Relaxed structures from a DFT study of Be on Mg's site in MgAl2O4 (Fd-3m)

They can include metastable forms and reference structures, such as a clean host or a free molecule. Learned potentials proposed many of the starting structures, and made any amorphous part.

A periodic cell (Al24BeMg11O48), relaxed in r2SCAN with forces of up to 0.15 eV/Å left:
84
Lattice="-8.0847 -4.0424 4.0424 -4.0424 4.0424 8.0847 -4.0424 8.0847 -4.0424" pbc="T T T"
Al -4.015 6.08 -2.046
O -5.915 6.196 -1.937
O -4.125 6.202 -0.147
O -5.918 7.992 -0.145
Al -1.987 1.992 0.021
O -10.095 4.026 -0.008
Al -8.113 4.067 0.018
Al -6.047 6.072 -0.015
O -3.922 1.908 0.109
O -6.172 4.164 0.096
O -7.958 5.965 0.093
Mg -7.092 1.009 1.02
Be -11.115 5.049 1.009
Mg -7.067 9.089 1.008
O -3.925 0.104 1.912
O -10.204 1.886 1.919
O -2.133 1.91 1.913
O -7.966 4.155 1.907
O -6.171 5.964 1.893
Al -1.99 0.017 1.994
Al -4.042 2.017 2.016
O -12.131 4.027 2.027
Al -6.055 4.05 2.01
Al -8.112 6.045 1.991
O -10.095 6.075 2.027
O -5.954 2.135 2.123
O -4.145 3.937 2.118
O -8.22 7.944 2.108
O -8.176 -0.148 2.16
Mg -5.061 -1.013 3.032
Mg -9.101 3.045 3.021
Mg -5.045 7.065 3.028
O -9.962 -0.149 3.946
O -4.149 2.13 3.928
O -5.951 3.94 3.924
O -8.224 6.152 3.899
O -10.015 7.944 3.902
O -8.092 -2.015 4.032
Al -6.066 2.028 4.04
Al -4.036 4.043 4.034
Al -12.105 4.068 4.01
Al -10.132 6.045 4.013
Al -8.089 8.064 4.032
Al -8.061 -0.028 4.061
O -6.169 0.119 4.145
O -7.979 1.911 4.143
O -7.978 9.971 4.144
O -10.216 4.155 4.158
O -12.029 5.966 4.165
O -6.173 8.178 4.154
Mg -11.102 1.009 5.03
Mg -7.073 5.059 5.05
Mg -11.114 9.089 5.056
O -3.933 4.144 5.946
O -7.969 8.178 5.949
Al -6.084 -0.024 6.038
O -7.977 0.119 5.953
O -6.171 1.911 5.952
O -12.026 4.164 5.951
O -10.229 5.964 5.952
Al -8.083 2.029 6.056
Al -10.113 4.049 6.068
Al -12.138 6.072 6.076
Al -6.053 8.059 6.069
O -10 2.135 6.169
O -8.199 3.94 6.172
O -5.921 6.146 6.201
O -14.06 6.196 6.207
O -12.267 7.993 6.205
Mg -9.09 -1.014 7.061
Mg -5.044 3.032 7.078
Mg -9.094 7.066 7.079
O -8.194 2.13 7.973
O -10.004 3.937 7.978
O -12.269 6.201 7.997
Al -10.106 2.017 8.08
Al -8.087 4.042 8.087
Al -14.169 6.083 8.108
O -10.21 0.104 8.197
O -12.014 1.908 8.201
O -6.176 4.143 8.189
O -10.21 1.91 9.99
Al -10.128 0.017 10.13
Al -12.102 1.993 10.135

A periodic cell (Al24BeMg11O48, charge +2), relaxed in r2SCAN with forces of up to 0.17 eV/Å left:
84
Lattice="-8.0847 -4.0424 4.0424 -4.0424 4.0424 8.0847 -4.0424 8.0847 -4.0424" pbc="T T T"
Al -4.033 6.07 -2.055
O -5.912 6.18 -1.946
O -4.103 6.222 -0.162
O -5.912 8.005 -0.127
Al -2.039 1.988 0.023
Al -6.001 6.084 -0.022
O -3.932 1.895 0.133
Al -7.998 4.095 0.054
O -6.122 4.167 0.101
O -7.865 5.982 0.082
O -9.976 4.474 0.437
Be -11.477 5.054 1
Mg -7.081 9.087 1.014
Mg -7.094 1.022 1.053
O -9.989 5.586 1.527
O -3.945 0.09 1.933
O -10.221 1.863 1.888
O -2.144 1.899 1.922
O -7.873 4.141 1.929
O -6.122 5.971 1.897
Al -2.043 0.005 2.008
Al -4.041 2.004 2.038
O -12.211 4.031 2.018
Al -6.006 4.046 2.018
Al -8 6.015 1.961
O -5.943 2.139 2.132
O -4.131 3.934 2.126
O -8.291 7.9 2.087
O -8.193 -0.157 2.166
Mg -9.127 3.081 2.991
Mg -4.997 7.028 3.03
Mg -5.067 -1.031 3.076
O -8.308 6.121 3.85
O -10.062 7.891 3.84
O -9.988 -0.147 3.948
O -5.936 3.96 3.931
O -8.18 -2.015 4.033
Al -6.085 2.069 4.013
O -4.155 2.139 3.953
Al -4.043 4.042 4.025
Al -12.122 4.084 4.022
Al -8.116 8.026 4.025
Al -8.086 0.003 4.056
O -8.003 1.937 4.141
O -6.199 8.082 4.134
O -7.962 9.955 4.119
O -6.181 0.142 4.167
O -10.237 4.199 4.175
O -12.014 6 4.176
Al -10.133 6.054 4.244
Mg -11.11 1.013 5.033
Mg -7.092 5.048 5.038
Mg -11.144 9.103 5.06
O -7.946 0.119 5.947
O -6.191 2.009 5.948
O -7.992 8.153 5.914
Al -6.081 0.212 6.029
Al -8.124 2.075 6.044
O -3.879 4.145 5.981
O -12.051 4.206 5.976
Al -10.138 4.043 6.107
O -10.26 5.995 6.052
Al -12.163 6.086 6.123
Al -6.074 8.018 6.098
O -10.026 2.152 6.168
O -8.24 3.97 6.177
O -5.944 6.129 6.197
O -14.094 6.259 6.279
O -12.318 8.012 6.26
Mg -9.088 -1.014 7.025
Mg -5.042 3.074 7.089
Mg -9.054 7.07 7.123
O -8.213 2.132 7.96
O -10.032 3.942 7.995
O -12.338 6.244 8.044
O -10.202 0.107 8.136
Al -10.118 2.044 8.075
Al -8.105 4.044 8.104
Al -14.16 5.854 8.115
O -12.005 1.892 8.218
O -6.199 4.136 8.2
Al -10.107 0.036 9.938
O -10.203 1.897 9.997
Al -12.114 1.993 10.13

A periodic cell (Al24BeMg11O48, charge +2), relaxed in r2SCAN with forces of up to 0.20 eV/Å left:
84
Lattice="-8.0847 -4.0424 4.0424 -4.0424 4.0424 8.0847 -4.0424 8.0847 -4.0424" pbc="T T T"
Al -4.036 6.052 -2.064
O -5.944 6.17 -1.919
O -4.077 6.263 -0.177
O -5.941 7.996 -0.148
Al -1.998 1.996 0.043
O -10.122 3.968 -0.017
Al -8.093 4.06 0.02
Al -6.043 6.075 -0.022
O -3.932 1.908 0.132
O -6.146 4.183 0.088
O -7.993 5.954 0.152
Be -11.268 4.838 0.902
Mg -7.103 9.075 1.005
Mg -7.099 1.02 1.081
O -3.94 0.097 1.937
O -10.21 1.856 1.894
O -2.134 1.896 1.929
O -12.242 3.968 1.939
O -7.888 4.138 1.902
O -6.124 5.986 1.89
Al -10.08 -0.042 2.042
Al -2.044 -0.006 1.982
Al -4.031 2.02 2.041
Al -6.001 4.051 1.999
Al -7.99 6.007 2.041
O -5.944 2.145 2.14
O -4.121 3.944 2.125
O -8.295 7.887 2.102
O -8.16 -0.151 2.209
O -10.169 5.499 2.291
Mg -9.004 2.95 2.901
Mg -4.975 7.08 3.002
Mg -5.074 -1.005 3.075
O -10.216 4.451 3.435
O -4.161 2.146 3.949
O -5.943 3.98 3.914
Al -12.18 4.122 3.905
O -8.239 6.175 3.92
O -10.029 8.003 3.888
O -9.945 -0.152 3.978
Al -6.067 2.087 4.029
Al -4.028 4.059 4.044
Al -8.046 8.065 4.044
O -8.071 -2.053 4.068
Al -8.049 -0.042 4.102
O -6.151 8.152 4.132
O -7.982 9.943 4.117
O -6.159 0.134 4.221
O -7.982 1.923 4.163
O -12.022 6.004 4.174
Al -10.133 6.211 4.151
Mg -11.105 1.028 5.024
Mg -7.055 5.075 5.071
Mg -11.168 9.126 5.072
O -11.918 4.145 5.83
O -7.963 8.162 5.944
O -7.933 0.143 5.993
O -6.187 2.05 5.955
O -3.921 4.153 5.951
O -10.208 5.927 5.956
Al -6.064 0.253 6.084
Al -8.12 2.084 6.051
Al -12.168 6.078 6.069
Al -14.172 8.088 6.092
O -10.017 2.194 6.155
O -8.271 3.989 6.153
O -5.906 6.147 6.228
O -14.054 6.154 6.193
O -12.264 7.977 6.217
Al -10.125 4.07 6.285
Mg -9.104 -0.993 7.05
Mg -5.022 3.089 7.11
Mg -9.072 7.073 7.102
O -8.209 2.161 7.957
O -12.253 6.175 7.987
Al -10.099 2 8.13
O -10.013 3.938 8.073
Al -8.087 4.058 8.125
Al -14.164 6.047 8.091
O -10.199 0.112 8.206
O -11.991 1.928 8.214
O -6.212 4.145 8.186
O -10.191 1.898 10.023
Al -12.087 1.995 10.149

A periodic cell (Al52BeMg25O104), relaxed in r2SCAN:
182
Lattice="12.1271 4.0424 0 4.0424 0 12.1271 0 -12.1271 4.0424" pbc="T T T"
Al 6.066 2.016 0.002
Mg 9.117 1.021 1.011
O 1.914 -2.137 1.911
O 10.013 -2.149 1.923
O 4.161 0.102 1.915
O 12.237 0.117 1.909
Al 2.019 -4.045 2.019
Al 8.097 -2.03 2.027
Al 6.074 -0.001 2.017
Al 12.151 2.05 1.997
O 3.931 -4.156 2.131
O 6.184 -1.914 2.13
O 7.992 -0.111 2.127
O 10.254 2.167 2.109
Mg 7.072 -5.062 3.039
Mg 3.021 -1.002 3.02
Mg 11.131 -1.013 3.032
O 6.171 -8.197 3.936
O 3.93 -5.955 3.934
O 2.128 -4.153 3.933
O 7.988 -1.913 3.934
O 6.186 -0.108 3.928
O 12.04 2.166 3.895
Al 8.081 -8.083 4.047
Al 2.018 -6.063 4.045
O 12.115 -6.055 4.031
O 10.251 -4.188 3.956
Al 4.042 -4.041 4.041
Al 6.068 -2.021 4.042
Al 8.098 0.004 4.036
Al 10.126 2.038 4.025
Al 10.137 -6.087 4.068
Al 12.149 -4.074 4.068
O 4.151 -2.126 4.145
O 10.014 0.123 4.142
O 8.212 1.921 4.137
O 4.157 -10.218 4.152
O 1.912 -7.972 4.152
O 9.991 -7.977 4.152
O 8.202 -6.174 4.156
O 5.955 -3.931 4.152
O 12.236 -2.141 4.156
O 1.914 0.106 4.157
Mg 5.043 1.01 5.033
Mg 13.135 1.024 5.041
Be 1.01 -11.12 5.053
Mg 5.037 -7.089 5.057
Mg 9.108 -3.046 5.052
O 8.204 0.117 5.944
O 10.01 1.924 5.939
O 5.947 -10.22 5.953
Al 4.011 -10.134 6.041
Al 1.996 -8.119 6.043
Al 10.137 -8.061 6.042
O 8.203 -7.974 5.955
O 1.909 -6.185 5.956
O 9.99 -6.169 5.96
O 4.149 -3.93 5.951
O 12.231 -3.929 5.96
O 5.954 -2.128 5.952
O 2.033 -10.096 6.076
O 12.116 -8.097 6.076
Al 8.08 -6.065 6.064
Al 6.059 -4.04 6.064
Al 4.042 -2.019 6.059
Al 12.127 -2.019 6.065
Al 10.111 0.008 6.059
Al 8.092 2.025 6.052
O 3.896 -8.234 6.152
O 6.165 -5.957 6.172
O 7.971 -4.151 6.179
O 2.13 -1.91 6.175
O 10.212 -1.906 6.174
O 3.933 -0.107 6.17
O 12.02 -0.104 6.173
Mg 7.075 -9.098 7.061
Mg 3.025 -5.053 7.067
Mg 11.121 -5.06 7.072
Mg 7.075 -1.001 7.068
O 3.897 -10.02 7.939
O 2.108 -8.233 7.941
O 10.253 -8.174 7.94
O 7.969 -5.955 7.978
O 6.165 -4.152 7.98
O 3.935 -1.91 7.973
O 12.013 -1.909 7.978
O 10.211 -0.103 7.977
Al 1.998 -10.131 8.054
Al 4.025 -8.105 8.066
Al 12.151 -8.062 8.054
Al 6.055 -6.07 8.08
Al 8.078 -4.039 8.092
Al 10.099 -2.016 8.09
Al 4.046 0.001 8.081
Al 12.127 0.003 8.089
Al 14.151 2.021 8.089
O 5.94 -7.988 8.179
O 4.139 -6.191 8.182
O 12.234 -6.171 8.2
O 9.992 -3.929 8.2
O 8.183 -2.121 8.208
O 5.956 0.109 8.2
O 14.04 0.108 8.198
O 12.241 1.912 8.2
Mg 9.109 -7.076 9.082
Mg 5.053 -3.021 9.108
Mg 13.139 -3.046 9.083
Mg 9.082 1.01 9.109
O 4.141 -7.992 9.98
O 12.236 -7.974 9.988
O 5.946 -6.185 9.988
O 14.037 -6.174 9.988
O 8.182 -3.922 10.008
O 9.984 -2.12 10.008
O 4.152 0.106 9.99
O 12.239 0.108 10.001
O 14.047 1.912 10.005
Al 6.059 -8.093 10.094
Al 14.145 -8.083 10.109
Al 4.038 -6.077 10.099
Al 12.127 -6.064 10.109
Al 10.101 -4.037 10.113
Al 8.069 -2.006 10.123
Al 6.042 0.021 10.135
Al 14.15 -0.005 10.108
Al 12.132 2.021 10.111
O 6.174 -10.001 10.2
O 7.976 -8.194 10.205
O 10.213 -5.95 10.22
O 3.935 -4.164 10.214
O 12.017 -4.15 10.223
O 6.153 -1.878 10.25
O 14.257 -1.925 10.216
O 10.218 2.128 10.218
O 7.941 -0.091 10.252
Mg 3.032 -9.11 11.116
Mg 11.124 -9.091 11.12
Mg 7.064 -5.061 11.118
Mg 11.124 -1.012 11.128
Mg 15.171 3.042 11.129
O 7.976 -9.999 12.007
O 6.17 -8.201 12.006
O 14.259 -8.193 12.02
O 3.938 -5.97 12.018
O 12.02 -5.957 12.025
O 10.214 -4.149 12.026
O 7.94 -1.88 12.038
O 14.263 -0.123 12.02
O 12.02 2.129 12.022
Al 6.063 -10.112 12.118
Al 8.083 -8.087 12.124
Al 10.103 -6.066 12.131
Al 4.047 -4.051 12.127
Al 12.132 -4.049 12.136
Al 6.041 -1.993 12.148
Al 14.156 -2.035 12.133
O 6.076 -0.014 12.114
O 4.155 -10.218 12.244
O 9.993 -7.977 12.237
O 8.191 -6.177 12.238
O 5.955 -3.927 12.235
O 4.151 -2.139 12.233
O 12.247 -2.142 12.246
Al 8.056 0.019 12.151
O 9.991 0.106 12.238
O 14.051 -3.95 12.252
Mg 5.052 -7.095 13.149
Mg 9.083 -3.021 13.139
Mg 13.15 -7.072 13.154
O 5.959 -10.215 14.03
O 8.186 -7.984 14.041
O 9.992 -6.179 14.041
Al 10.102 -8.09 14.15
Al 8.081 -6.069 14.15
O 12.252 -3.947 14.053
Al 4.068 -10.131 14.179
Al 14.167 -4.063 14.168
O 3.956 -8.233 14.297
O 12.017 -8.195 14.262
O 6.168 -5.957 14.258
O 14.295 -5.977 14.296
Mg 7.063 -9.109 15.172

A periodic cell (Al24BeMg11O48), relaxed in HSE06:
84
Lattice="-8.0847 -4.0424 4.0424 -4.0424 4.0424 8.0847 -4.0424 8.0847 -4.0424" pbc="T T T"
Al -4.015 6.08 -2.046
O -5.915 6.196 -1.937
O -4.125 6.202 -0.147
O -5.918 7.992 -0.145
Al -1.987 1.992 0.021
O -10.095 4.026 -0.008
Al -8.113 4.067 0.018
Al -6.047 6.072 -0.015
O -3.922 1.908 0.109
O -6.172 4.164 0.096
O -7.958 5.965 0.093
Mg -7.092 1.009 1.02
Be -11.115 5.049 1.009
Mg -7.067 9.089 1.008
O -3.925 0.104 1.912
O -10.204 1.886 1.919
O -2.133 1.91 1.913
O -7.966 4.155 1.907
O -6.171 5.964 1.893
Al -1.99 0.017 1.994
Al -4.042 2.017 2.016
O -12.131 4.027 2.027
Al -6.055 4.05 2.01
Al -8.112 6.045 1.991
O -10.095 6.075 2.027
O -5.954 2.135 2.123
O -4.145 3.937 2.118
O -8.22 7.944 2.108
O -8.176 -0.148 2.16
Mg -5.061 -1.013 3.032
Mg -9.101 3.045 3.021
Mg -5.045 7.065 3.028
O -9.962 -0.149 3.946
O -4.149 2.13 3.928
O -5.951 3.94 3.924
O -8.224 6.152 3.899
O -10.015 7.944 3.902
O -8.092 -2.015 4.032
Al -6.066 2.028 4.04
Al -4.036 4.043 4.034
Al -12.105 4.068 4.01
Al -10.132 6.045 4.013
Al -8.089 8.064 4.032
Al -8.061 -0.028 4.061
O -6.169 0.119 4.145
O -7.979 1.911 4.143
O -7.978 9.971 4.144
O -10.216 4.155 4.158
O -12.029 5.966 4.165
O -6.173 8.178 4.154
Mg -11.102 1.009 5.03
Mg -7.073 5.059 5.05
Mg -11.114 9.089 5.056
O -3.933 4.144 5.946
O -7.969 8.178 5.949
Al -6.084 -0.024 6.038
O -7.977 0.119 5.953
O -6.171 1.911 5.952
O -12.026 4.164 5.951
O -10.229 5.964 5.952
Al -8.083 2.029 6.056
Al -10.113 4.049 6.068
Al -12.138 6.072 6.076
Al -6.053 8.059 6.069
O -10 2.135 6.169
O -8.199 3.94 6.172
O -5.921 6.146 6.201
O -14.06 6.196 6.207
O -12.267 7.993 6.205
Mg -9.09 -1.014 7.061
Mg -5.044 3.032 7.078
Mg -9.094 7.066 7.079
O -8.194 2.13 7.973
O -10.004 3.937 7.978
O -12.269 6.201 7.997
Al -10.106 2.017 8.08
Al -8.087 4.042 8.087
Al -14.169 6.083 8.108
O -10.21 0.104 8.197
O -12.014 1.908 8.201
O -6.176 4.143 8.189
O -10.21 1.91 9.99
Al -10.128 0.017 10.13
Al -12.102 1.993 10.135

A periodic cell (Al24BeMg11O48, charge +1, net moment 1 μB), relaxed in HSE06 with forces of up to 0.12 eV/Å left:
84
Lattice="-8.0847 -4.0424 4.0424 -4.0424 4.0424 8.0847 -4.0424 8.0847 -4.0424" pbc="T T T"
Al -4.001 6.071 -2.06
O -5.892 6.209 -1.945
O -9.927 3.853 -0.171
O -4.11 6.215 -0.17
O -5.916 7.987 -0.144
Al -2.016 1.997 0.031
Al -7.989 4.054 -0.003
Al -6.028 6.08 -0.022
O -3.925 1.906 0.12
O -6.13 4.164 0.086
O -7.952 5.946 0.079
Mg -7.079 0.994 1.042
Mg -7.088 9.074 0.994
Be -11.413 5.352 1.305
O -3.934 0.107 1.921
O -10.192 1.876 1.892
O -2.139 1.915 1.922
O -7.962 4.149 1.878
O -6.168 5.957 1.879
Al -2.019 0.023 2.002
Al -4.051 2.022 2.025
O -12.143 4.092 2.04
Al -6.042 4.05 2.018
Al -8.101 6.034 1.975
O -10.162 6.093 2.041
O -5.958 2.144 2.129
O -4.146 3.944 2.122
O -8.234 7.923 2.1
O -8.174 -0.165 2.176
Mg -5.071 -1.014 3.042
Mg -9.105 3.051 3.014
Mg -5.028 7.038 3.015
O -9.97 -0.145 3.945
O -4.156 2.139 3.934
O -5.953 3.95 3.925
O -8.236 6.137 3.877
O -10.008 7.944 3.903
Al -6.07 2.039 4.043
Al -4.05 4.047 4.031
Al -12.106 4.069 4.028
Al -10.133 6.048 4.03
Al -8.096 8.043 4.028
O -8.111 -1.996 4.101
Al -8.073 0.004 4.068
O -7.983 1.921 4.148
O -6.167 8.131 4.147
O -7.956 9.96 4.131
O -6.18 0.129 4.153
O -10.22 4.162 4.156
O -12.034 5.972 4.156
Mg -11.105 1.016 5.031
Mg -11.099 9.11 5.042
Mg -7.075 5.061 5.054
O -12.024 4.16 5.948
O -10.225 5.963 5.95
O -7.958 8.169 5.938
Al -6.091 0.007 6.044
O -7.984 0.129 5.958
O -6.175 1.92 5.957
O -3.914 4.138 5.956
Al -8.088 2.043 6.063
Al -10.106 4.047 6.069
Al -12.12 6.054 6.058
Al -6.051 8.039 6.08
O -10.003 2.142 6.169
O -8.202 3.948 6.178
O -5.91 6.133 6.221
O -14.04 6.174 6.186
O -12.247 7.974 6.184
Mg -9.111 -0.99 7.069
Mg -5.044 3.04 7.088
Mg -9.072 7.052 7.069
O -8.201 2.135 7.977
O -10.008 3.938 7.981
O -12.25 6.181 7.978
Al -10.111 2.034 8.075
Al -8.094 4.043 8.092
Al -14.152 5.954 8.088
O -10.22 0.116 8.177
O -12.011 1.905 8.214
O -6.182 4.147 8.202
Al -10.116 0.005 10.026
O -10.208 1.892 9.999
Al -12.096 1.983 10.138

A periodic cell (Al24BeMg11O48, charge +1, net moment 1 μB), relaxed in HSE06 with forces of up to 0.21 eV/Å left:
84
Lattice="-8.0847 -4.0424 4.0424 -4.0424 4.0424 8.0847 -4.0424 8.0847 -4.0424" pbc="T T T"
Al -4.052 5.849 -2.014
O -5.886 6.204 -1.944
O -4.117 6.22 -0.185
O -5.906 7.99 -0.161
Al -1.974 1.986 0.021
O -10.099 4.055 0.001
Al -8.109 4.074 0.018
Al -6.057 6.077 -0.001
O -3.904 1.9 0.124
O -6.163 4.177 0.087
O -7.949 5.976 0.083
Be -11.012 5.201 0.908
Mg -7.09 1.013 1.022
Mg -7.065 9.104 1.002
O -3.94 0.103 1.916
O -10.262 1.891 1.939
O -2.103 1.889 1.915
O -7.961 4.166 1.898
O -6.161 5.973 1.887
Al -2.079 0.004 1.994
Al -4.052 2.026 2.017
Al -6.049 4.055 2.01
O -12.13 4.292 2.037
O -10.073 6.113 1.998
Al -8.104 6.052 1.982
O -5.952 2.147 2.114
O -4.135 3.939 2.11
O -8.208 7.956 2.109
O -8.182 -0.14 2.153
Mg -5.077 -1.008 3.034
Mg -9.107 3.054 3.016
Mg -5.053 7.065 3.051
O -9.961 -0.155 3.942
O -4.144 2.136 3.916
O -5.943 3.948 3.915
O -8.228 6.142 3.884
O -10.009 7.94 3.901
O -8.063 -1.982 4.013
Al -6.064 2.042 4.035
Al -4.031 4.047 4.032
Al -10.135 6.047 4.01
Al -8.087 8.033 4.008
Al -8.058 -0.005 4.057
O -6.169 0.139 4.14
O -7.979 1.925 4.138
Al -12.11 4.072 4.094
O -10.234 4.16 4.155
O -12.039 5.962 4.162
O -6.185 8.187 4.171
O -7.999 9.966 4.198
Mg -11.089 1.014 5.034
Mg -7.067 5.056 5.046
Mg -11.125 9.087 5.042
O -7.973 0.133 5.948
O -6.168 1.922 5.948
O -3.928 4.143 5.947
O -10.249 5.959 5.95
Al -6.08 0 6.031
O -12.04 4.165 5.97
O -7.973 8.087 5.955
Al -8.08 2.039 6.051
Al -10.109 4.051 6.074
Al -12.149 6.08 6.097
Al -6.031 8.025 6.071
O -9.998 2.147 6.166
O -8.201 3.952 6.172
O -5.905 6.133 6.206
O -14.07 6.202 6.226
O -12.27 7.993 6.208
Mg -9.088 -0.991 7.06
Mg -5.039 3.032 7.083
Mg -9.117 7.012 7.108
O -8.195 2.139 7.969
O -10.001 3.947 7.975
O -12.286 6.213 8.016
Al -10.106 2.022 8.077
Al -8.091 4.042 8.079
Al -14.186 6.1 8.126
O -10.209 0.111 8.199
O -12.01 1.909 8.202
O -6.171 4.136 8.203
O -10.207 1.912 9.984
Al -10.131 0.023 10.125
Al -12.091 1.992 10.125

A periodic cell (Al24BeMg11O48, charge +2), relaxed in HSE06 with forces of up to 0.13 eV/Å left:
84
Lattice="-8.0847 -4.0424 4.0424 -4.0424 4.0424 8.0847 -4.0424 8.0847 -4.0424" pbc="T T T"
Al -4.035 6.053 -2.063
O -5.944 6.171 -1.92
O -4.078 6.262 -0.18
O -5.937 7.994 -0.147
Al -1.999 1.997 0.043
O -10.129 3.964 -0.019
Al -8.09 4.061 0.019
Al -6.039 6.073 -0.027
O -3.932 1.905 0.133
O -6.142 4.184 0.089
O -7.987 5.952 0.153
Be -11.275 4.831 0.903
Mg -7.099 9.081 1.001
Mg -7.098 1.02 1.082
O -3.938 0.099 1.938
O -10.208 1.855 1.892
O -2.136 1.899 1.926
O -12.247 3.966 1.939
O -7.882 4.145 1.898
O -6.122 5.987 1.886
Al -2.044 -0.002 1.981
Al -4.031 2.022 2.038
Al -5.999 4.05 2
Al -7.976 6.012 2.038
O -5.944 2.147 2.141
O -4.123 3.945 2.125
O -8.297 7.892 2.098
O -8.16 -0.154 2.208
O -10.177 5.469 2.31
Mg -9.005 2.962 2.891
Mg -4.978 7.079 3.007
Mg -5.075 -1.007 3.078
O -10.217 4.47 3.418
O -4.162 2.148 3.945
O -5.941 3.978 3.916
Al -12.184 4.12 3.908
O -8.236 6.178 3.914
O -10.035 7.99 3.882
O -9.945 -0.152 3.977
Al -6.067 2.089 4.026
Al -4.027 4.059 4.043
Al -8.048 8.063 4.041
O -8.075 -2.057 4.067
Al -8.051 -0.038 4.099
O -6.156 8.153 4.132
O -7.982 9.938 4.12
O -6.164 0.139 4.22
O -7.983 1.934 4.159
O -12.023 6.001 4.18
Al -10.132 6.207 4.151
Mg -11.102 1.031 5.028
Mg -7.058 5.072 5.072
Mg -11.167 9.125 5.07
O -11.913 4.144 5.839
O -3.921 4.151 5.95
O -10.203 5.926 5.949
O -7.963 8.163 5.941
O -7.934 0.15 5.986
O -6.187 2.04 5.956
Al -6.068 0.256 6.078
Al -8.124 2.087 6.051
Al -12.167 6.078 6.071
O -10.016 2.197 6.164
O -8.273 3.988 6.162
O -5.907 6.149 6.229
O -14.05 6.155 6.196
O -12.264 7.978 6.221
Al -10.123 4.068 6.297
Mg -9.1 -0.993 7.051
Mg -5.023 3.088 7.111
Mg -9.068 7.074 7.102
O -8.212 2.161 7.96
O -12.253 6.177 7.987
Al -10.101 1.995 8.134
O -10.013 3.939 8.071
Al -8.084 4.057 8.131
Al -14.164 6.048 8.091
O -10.2 0.111 8.207
O -11.99 1.926 8.216
O -6.212 4.146 8.188
O -10.195 1.896 10.024
Al -10.132 0.004 10.137
Al -14.123 3.999 10.125
Al -12.088 1.991 10.151

A periodic cell (Al24BeMg11O48, charge +2), relaxed in DD-RSH-CAM:
84
Lattice="-8.0847 -4.0424 4.0424 -4.0424 4.0424 8.0847 -4.0424 8.0847 -4.0424" pbc="T T T"
Al -4.037 6.049 -2.066
O -5.942 6.172 -1.915
O -4.083 6.264 -0.187
O -5.933 7.991 -0.153
Al -2 1.997 0.044
O -10.13 3.957 -0.023
Al -8.083 4.062 0.017
Al -6.038 6.071 -0.03
O -3.929 1.901 0.139
O -6.14 4.187 0.091
O -7.983 5.948 0.154
Be -11.285 4.821 0.902
Mg -7.098 9.085 0.998
Mg -7.097 1.021 1.086
O -3.933 0.104 1.934
O -10.211 1.852 1.885
O -2.138 1.897 1.924
O -12.253 3.959 1.943
O -7.879 4.15 1.892
O -6.117 5.985 1.882
Al -2.042 -0.003 1.981
Al -4.029 2.024 2.039
Al -5.999 4.05 1.998
Al -7.959 6.013 2.034
O -5.941 2.153 2.145
O -4.128 3.943 2.129
O -8.303 7.887 2.098
O -8.166 -0.157 2.212
O -10.184 5.456 2.33
Mg -9.007 2.967 2.881
Mg -4.977 7.077 3.012
Mg -5.074 -1.006 3.078
O -10.222 4.471 3.414
O -4.165 2.152 3.941
O -5.938 3.976 3.912
Al -12.187 4.116 3.91
O -8.236 6.185 3.903
O -10.033 7.981 3.87
O -9.942 -0.155 3.973
Al -6.068 2.093 4.025
Al -4.028 4.058 4.045
Al -8.046 8.066 4.04
O -8.084 -2.057 4.061
Al -8.054 -0.029 4.097
Al -10.132 6.202 4.146
O -6.158 8.156 4.134
O -7.983 9.937 4.122
O -6.172 0.146 4.219
O -7.981 1.941 4.162
O -12.022 5.992 4.184
Mg -11.1 1.032 5.03
Mg -7.061 5.072 5.072
Mg -11.162 9.121 5.071
O -11.904 4.146 5.841
O -3.918 4.155 5.947
O -10.203 5.918 5.942
O -7.961 8.165 5.937
O -7.934 0.157 5.978
O -6.191 2.045 5.953
Al -6.069 0.269 6.073
Al -8.126 2.089 6.055
Al -12.168 6.077 6.07
Al -14.176 8.088 6.097
O -10.011 2.197 6.171
O -8.272 3.982 6.17
O -14.046 6.159 6.199
O -5.906 6.154 6.231
O -12.269 7.974 6.225
Al -10.121 4.065 6.309
Mg -9.097 -0.992 7.054
Mg -5.025 3.09 7.109
Mg -9.066 7.072 7.101
O -8.213 2.162 7.965
O -12.256 6.183 7.985
Al -10.099 1.996 8.138
O -10.009 3.939 8.076
Al -8.082 4.055 8.134
Al -14.167 6.046 8.089
O -10.204 0.116 8.212
O -11.984 1.92 8.22
O -6.214 4.151 8.194
O -10.199 1.892 10.021
Al -14.125 4.001 10.124
Al -12.09 1.991 10.152
